With rSCAN, we obtain for a sheet of GeSb2S2Te2 a calculated minimum direct band gap of 0.291 eV.
Calculations on monoclinic Sn₂Ge₂STe₃ (Cm, no. 8) ((010) in-plane biaxial strain of +2%) with PET-MAD-S 1.6 (machine-learned potential) yield a strain-induced change in total energy of 3.967 meV atom⁻¹ and a mean biaxial stress (tension positive) of 1.061 GPa.
As measured, ZrO2 (Fm-3m) at ambient pressure has a volume of 11.34 Å³/atom (diffraction). With PBE+SOC, we obtain for cubic ZrO2 (Fm-3m) (at 3 GPa) a volume of 11.0 Å³ per atom.
With vdW-DF-cx, we obtain for fluorite-type SnO₂ a minimum optical phonon frequency ω_min at the Γ point (imaginary modes negative) of 325.6 1/cm.
With PBE, we obtain for YLaTa2O8 (C2) a volume of 13.3 Å³ per atom.
Calculations on HfTi2NbN4 (P4mm) with PET-MAD-S 1.6 (machine-learned potential) yield a C44 of 72.25 GPa.
Calculations on tetragonal Co-Cu compound Co₂Cu (P4/mmm, no. 123) with TPSS yield a net magnetic moment μ of 1.21 μ_B/atom.
Calculations on Sn3GeSi2N8 (Imm2) (-1.6% biaxial strain in the (010) plane) with PET-OMAD-S (machine-learned potential) yield a strain-induced change in total energy of 9.080 meV atom⁻¹ and a mean biaxial stress (tension positive) of -8.127 GPa.
With r²SCAN, we obtain for tetragonal lithium cobalt nickel oxide Li₂CoNiO₄ (I4̄m2, no. 119) a net magnetic moment μ of 0.31 μ_B/atom.
Calculations on tetragonal Ti-Fe-Pd compound TiFe₂Pd (P4mm, no. 99) with EAM (force field) (remark: doubtful: it relaxed to a cell whose proportions differ from the given one's by over 8%) yield a minimum optical phonon frequency ω_min at the Γ point (imaginary modes negative) of 146.1 1/cm.
Measurements on Li4GeO4 (Cmcm) find a highest zone-centre phonon of 763 cm⁻¹ (powder, Raman at room temperature). Calculations on triclinic Li₄GeO₄ (P1̄, no. 2) with rigid-ion Morse (force field) (remark: without LO-TO splitting) yield a highest-frequency Γ mode without LO–TO splitting of 886 1/cm.
Experiment gives unstrained SiO2 (P3221) a highest zone-centre phonon of 1157 cm⁻¹ (1.5 K, infrared reflectivity fit). Calculations on quartz (SiO₂) (P3₂21, no. 154) (+3.6% biaxial strain parallel to (0001), zero out-of-plane strain) with PBEsol (remark: without LO-TO splitting) yield a highest-frequency Γ mode without LO–TO splitting of 1153 1/cm.
With PBE, we obtain for tetragonal calcium cadmium mercury sulfide CaCdHg₆S₈ (P4̄2m, no. 111) (at a pressure of 8 GPa) an average electron effective mass of 0.07 mₑ.
When unstrained BaTiO3 (tetragonal, P4mm) is measured, the band gap is 3.3 eV. Calculations on rhombohedral BaTiO₃ (-3.6% [11̄00] uniaxial strain) with HSE06 yield a calculated electronic band gap of 3.86 eV.
Experiment gives NbC (Fm-3m) a zone-centre TO phonon of 17 THz (zone-centre optical mode, TO and LO not distinguished). With r²SCAN, we obtain for cubic NbC (remark: without LO-TO splitting) a highest-frequency Γ mode without LO–TO splitting of 510 1/cm.
Experiment gives unstrained CdTe (F-43m) a volume of 34.01 Å³/atom (diffraction). Calculations on wurtzite CdTe (P6₃mc, no. 186) ((0001) in-plane biaxial strain of +1.6%) with WC yield a volume of 35.1 Å³ per atom.
With HSE06@PBE, we obtain for hexagonal barium calcium oxide BaCaO₂ (P6̄m2, no. 187) a calculated electronic band gap of 4.22 eV.
With PBEsol, we obtain for ZrTa4C5 (R-3m) a formation enthalpy of -0.74 eV per atom.
With PW91, we obtain for tetragonal Co-Al-Fe compound Co₄Al₃Fe (P4/mmm, no. 123) ((100) in-plane biaxial strain of +2%) a N(E) within ~0.2 eV of EF of 0.356 states/eV per atom, a spin polarisation of the electronic states near the Fermi level of 44.94 % and a maximum spin magnetic moment on a single atom of 2.825 μB.
Calculations on In4Se3S (P3m1) (+2% biaxial strain in the (0001) plane) with r2SCAN+D4 yield a calculated electronic band gap of 0.44 eV.
Experiment gives unstrained Li2PtF6 (P42/mnm) a volume of 10.93 Å³/atom (150 K, diffraction). With PET-OMAD-S (machine-learned potential), we obtain for tetragonal lithium platinum fluoride Li₂PtF₆ (P4₂/mnm, no. 136) ((001) in-plane biaxial strain of +1%) a volume of 11.1 Å³ per atom.
With LDA (VWN), we obtain for TiVC2 (Imma) (remark: doubtful: it includes the strain energy of another functional's geometry) an energy relative to the R3̄m ordering of 12.81 meV atom⁻¹.
With PBEsol, we obtain for In2ScAlN4 (Pm) (+3% biaxial strain in the (100) plane) a lattice parameter a of 5.779 Å, a length of lattice vector b of 3.486 Å, a c-axis lattice parameter of 6.110 Å, a calculated density of 5.165 g cm⁻³, a mean nearest-neighbour distance of 2.020 Å and a shortest Al–neighbor distance in the first coordination shell of 1.909 Å.
Calculations on Al2AsSb (P3m1) with PBE+D3(BJ) yield an orientationally averaged effective hole mass (harmonic average) of 0.258 mₑ.